Task: estimate the rVV10 result for C$_{10}$H$_{8}$N$_{2}$ (space group P2$_{1}$/c) (under uniaxial strain of +1% in the [001] direction).
Answer: V/N 10.1 A^3/atom
Experiment gives unstrained C10H8N2 (P21/c) a volume of 10.67 Å³/atom (100 K, diffraction).